KLuW2O8 (C2/c): theory against experiment

Volume
- calculated, DFT-PBE: 13.37 Å³/atom
- calculated, BEEF-vdW: 13.56 Å³/atom
- calculated, optB86b-vdW: 12.9 Å³/atom
- calculated, DFT (LDA): 12.28 Å³/atom
- calculated, SCAN: 12.73 Å³/atom
- calculated, PBE0: 12.97 Å³/atom
- calculated, r2SCANh: 12.79 Å³/atom
- calculated, optB88-vdW: 13.02 Å³/atom
- calculated, vdW-DF-cx: 12.79 Å³/atom
- calculated, DFT-PBEsol: 12.76 Å³/atom
- calculated, BLYP: 13.89 Å³/atom
- calculated, DFT-r2SCAN: 12.85 Å³/atom
- calculated, HSE06+D3: 12.58 Å³/atom
- calculated, DFT-HSE06: 12.98 Å³/atom
- expt.: 12.85 Å³/atom (293 K, diffraction)
- expt.: 12.78 Å³/atom (293 K, diffraction)

Debye temperature
- calculated, rev-vdW-DF2: 309 K
- calculated, vdW-DF3-opt2: 319 K
- calculated, BLYP: 214 K
- calculated, DFT-r2SCAN: 313 K
- calculated, r2SCAN0: 325 K
- calculated, optB86b-vdW: 322 K
- calculated, HSEsol: 281 K
- calculated, DFT (LDA): 326 K
- calculated, rVV10: 313 K
- calculated, r2SCANh: 318 K
- calculated, HSE06+D3: 339 K
- calculated, r2SCAN+D3: 335 K
- calculated, BEEF-vdW: 215 K
- calculated, vdW-DF-cx: 323 K
- expt.: 303 K (calorimetric, T^3 term of the low-temperature heat capacity)